According to SevenNet-0 (machine-learned potential), W3TaGeSi7 in Imm2 (remark: without LO-TO splitting) has an ω_max(Γ) of 341 1/cm.

At the MACE-MPA-0 (machine-learned potential) level, HfSi₇C₈ in #160 (remark: without LO-TO splitting) shows an ω_max(Γ) of 856 1/cm.

At the DFT (PBEsol) level, Hf₂GeSiO₈ in #35 (remark: without LO-TO splitting) shows an ω_max(Γ) of 843 1/cm.

At the PET-OMat-S (machine-learned potential) level, a sheet of TiS2 (on the lattice of TiSe2) (remark: without LO-TO splitting) shows an ω_max(Γ) of 341 1/cm.

In experiments on ZnSe (F-43m), the highest zone-centre phonon is 205 cm⁻¹ (zinc blende, powder, 300 K, Raman scattering). At the DFT (PBE) level, zinc-blende ZnSe (remark: without LO-TO splitting) shows an ω_max(Γ) of 196 1/cm.

At the MACE-MPA-0+D3(BJ) (machine-learned potential) level, Ba₂TiPbO₆ in #225 (remark: without LO-TO splitting) shows an ω_max(Γ) of 713 1/cm.

At the SevenNet-l3i5 (machine-learned potential) level, FeCoPt₂B₄ in #6 (remark: doubtful: it relaxed to a cell whose proportions differ from the given one's by over 8%; without LO-TO splitting) shows an ω_max(Γ) of 778 1/cm.

According to PBE+D3(BJ), cadmium(II) chloride in #186 (remark: without LO-TO splitting) has an ω_max(Γ) of 235 1/cm.

According to SevenNet-l3i5 (machine-learned potential), ZnTa2O6 in P42/mnm (remark: without LO-TO splitting) has an ω_max(Γ) of 850 1/cm.

At the DFT (PBE) level, KSbSe₂ in #13 (under biaxial strain of -1.5% in the (100) plane) (remark: without LO-TO splitting) shows an ω_max(Γ) of 212 1/cm.

According to PBE+D3, MgZnO₂ in #65 (remark: without LO-TO splitting) has an ω_max(Γ) of 590 1/cm.

According to DFT (PBEsol), L21 MnCu₂Al (remark: without LO-TO splitting) has an ω_max(Γ) of 291 1/cm.